Calculated properties

rhombohedral InGa2Al2As5 in No. 160; DFT (LDA); a: 4.036 Å; lattice parameter c: 49.55 Å; density ρ: 4.866 g/cm^3; average nearest-neighbour interatomic distance: 2.450 Å; separation of the closest pair of atoms: 2.417 Å
orthorhombic PbTi3O8 in No. 65; DFT-PBEsol; a: 6.620 Å; b lattice parameter: 6.627 Å; lattice parameter c: 6.135 Å
pyrargyrite Ag3SbS3; DFT (r2SCAN); a: 10.92 Å; lattice parameter c: 9.285 Å [measured: a = 11.02, c = 8.73 Å (pyrargyrite)]
SnO in Pmn21, F substituting for O, under -0.5% of biaxial strain in the (010) plane, 25% F; PBE+D3(BJ); a: 3.334 Å; b lattice parameter: 5.678 Å; lattice parameter c: 3.848 Å; ⟨d⟩ from the doped site to its 3 NNs: 2.422 Å; relative change in volume per atom: -1.040 %
In in P63/mmc; DFT-PBEsol; a: 3.345 Å; lattice parameter c: 5.249 Å; density ρ: 7.497 g/cm^3; average nearest-neighbour interatomic distance: 3.258 Å; separation of the closest pair of atoms: 3.258 Å [measured: In (distorted ccp, I4/mmm): density = 7.31 g/cm³]
orthorhombic CrMnO4 in No. 65; DFT-PBEsol; a: 6.201 Å; b lattice parameter: 6.207 Å; lattice parameter c: 2.849 Å
tetragonal Ni3Fe in No. 139, Zn(Fe), 12.5% Zn; DFT-PBE; a: 3.547 Å; lattice parameter c: 7.084 Å; ⟨d⟩ from the doped site to its 12 NNs: 2.532 Å; relative change in volume per atom: 0.389 %
fluorite-type NiSi2, Bi(Si), 12.5% Bi; DFT (LDA); a: 5.562 Å; ⟨d⟩ from the doped site to its 4 NNs: 2.557 Å; relative change in volume per atom: 11.71 %
rhombohedral MgZnGe2O6 in No. 146, Au(Zn), 1 in 4; DFT-PBE; a: 5.051 Å; lattice parameter c: 14.20 Å; ⟨d⟩ from the doped site to its 3 NNs: 2.185 Å; relative change in volume per atom: 2.327 %
rhombohedral SrAg4SbBi in No. 160; DFT-PBEsol; a: 4.719 Å; lattice parameter c: 25.07 Å
NbMo2CN2 in P3m1; DFT-PBE; a: 2.923 Å; lattice parameter c: 8.549 Å
trigonal HfSSe in No. 156, Zr(Hf), 1 in 9; PBE+D3(BJ); a: 3.659 Å; lattice parameter c: 5.922 Å; ⟨d⟩ from the doped site to its 6 NNs: 2.621 Å; relative change in volume per atom: 0.115 %
cubic InBi in No. 216, Cd(In), 1 in 16; DFT-PBEsol; a: 6.688 Å; ⟨d⟩ from the doped site to its 4 NNs: 2.848 Å; relative change in volume per atom: -0.595 %
tetragonal ZrSiTe in No. 129; DFT-PBEsol; a: 3.717 Å; lattice parameter c: 8.893 Å [measured: a = 3.697, c = 9.508 Å (295 K, diffraction)]
MgCuSn in F-43m; DFT (r2SCAN); a: 6.176 Å [measured: a = 6.262 Å (MgAgAs type)]
monoclinic Sc3InAlN5 in No. 8; DFT (r2SCAN); a: 9.949 Å; b lattice parameter: 4.495 Å; lattice parameter c: 7.003 Å